{"formula": "PdSeCl", "sg": "C2/m", "xc": "r2SCAN+rVV10", "mean atomic volume [Å3/atom]": 23.0}
{"formula": "Tl2Cd3Te4", "sg": "P-3m1", "xc": "r2SCAN+rVV10", "shear modulus G [GPa]": 12, "E [GPa]": 32}
{"formula": "triclinic Cs2I9Sr4", "sg": "#2", "xc": "HSE06", "calculated minimum vertical gap between the valence and conduction bands [eV]": 0.82, "calculated E_gap with SO coupling [eV]": 0.77}
{"formula": "hexagonal N4ScTa3", "sg": "#194", "xc": "PBE", "shear modulus G [GPa]": 216.5, "E [GPa]": 525}
{"formula": "monoclinic GeMnO3", "sg": "#12", "xc": "r2SCAN+U", "E_form [eV atom⁻¹]": -1.91}
{"formula": "Rb3As7", "sg": "P21", "experiment": "Rb3As7 (P21/c): volume = 33.38 Å³/atom (diffraction)", "xc": "r2SCAN+rVV10", "mean atomic volume [Å3/atom]": 33.2}
{"formula": "tetragonal Au2NiZn", "sg": "#123", "xc": "r2SCAN", "shear modulus G [GPa]": 46, "E [GPa]": 127}
{"formula": "ZrPtAl", "sg": "P-62m", "xc": "r2SCAN", "magnetic moment per atom [Bohr magnetons per atom]": 0.00}
{"formula": "CsNa2Sb", "sg": "Fm-3m", "xc": "HSEsol", "E_form [eV atom⁻¹]": -0.45}
{"formula": "rhombohedral B2GeO6Sr", "sg": "#148", "xc": "PBE0", "E_form [eV atom⁻¹]": -2.48}
{"formula": "triclinic CaS2O3·6H2O", "sg": "#2", "xc": "evGW0 from r2SCAN", "minimum direct band gap (evGW0) [eV]": 7.80}
{"formula": "BaPr2PdO5", "sg": "P4/mbm", "xc": "PBE", "D_calc [g/cm^3]": 7.14, "E_hull (compound itself excluded from the hull) [meV atom⁻¹]": -11}